Computed values

With WC, we obtain for YFe2C2 (I4/mmm) a density of states N(E) averaged over approximately EF ± 0.2 eV of 0.515 states/eV per atom.

With PBEsol+DMFT, we obtain for MnPt2Sn (Fm-3m) a maximum PM-phase persistent d-shell moment of 3.922 Bohr magnetons and a largest equal-time local magnetic moment of any d shell of 4.017 Bohr magnetons.

Calculations on LaSc3O6 (Imm2) with mBJ yield an orientationally averaged effective hole mass (harmonic average) of 1.408 m_0.

With HSE06, we obtain for Al7As3Bi4 (R3m) a calculated lowest direct bandgap of 0.239 eV.

Calculations on LiNbRhIn (F-43m) with MACE-MPA-0 (machine-learned potential) yield a K0 of 154 GPa.

Calculations on MgNb2C (R3m) with PBEsol yield a ΘD (elastic) of 467.1 K.

Calculations on Ti3Mo3CN2 (P31m) with HSE06 yield a calculated bandgap of 0.00 eV.

With rev-vdW-DF2, we obtain for MnTe2 (Fd-3m) a calculated bandgap of 0.00 eV.

Calculations on Ag2BiF8 (C2/m) with OFR2 yield a density of states N(E) averaged over approximately EF ± 0.4 eV of 0.371 states/eV per atom.

Calculations on CsSnH (P2_1/m) with BEEF-vdW yield a formation enthalpy of -0.22 eV/atom.

Calculations on VIrCoNi (Pmmm) with mBEEF (remark: doubtful) yield a magnetic moment per atom of 0.21 Bohr magnetons per atom.

Calculations on C10H10Cl2HgN6O2 (P-1) (at 3 GPa) with DD-RSH-CAM yield a calculated bandgap of 4.86 eV.

Calculations on GaAl2P3 (P3m1) with PBEsol yield a Voigt–Reuss–Hill shear modulus of 48.14 GPa, a Young's modulus (Voigt–Reuss–Hill average) of 121.8 GPa, an elastic tensor component C11 of 159.6 GPa, an elastic tensor component C12 of 54.48 GPa and an elastic tensor component C13 of 44.75 GPa.

With r2SCAN, we obtain for ReO3-type FeF3 (Pm-3m) (spins parallel) a V/N of 14.4 Å³ per atom. Measurements on FeF3 (R-3c) find a volume of 12.98 Å³/atom (diffraction).

Calculations on Sc4PAsBi2 (P2/m) (P2/m order with 46% unlike pairs) with PET-MAD-S 1.6 (machine-learned potential) yield a V/N of 23.0 Å³ per atom.

With PBEsol, we obtain for Na2MnSnTe4 (P-4) an average electron effective mass of 0.64 m_0.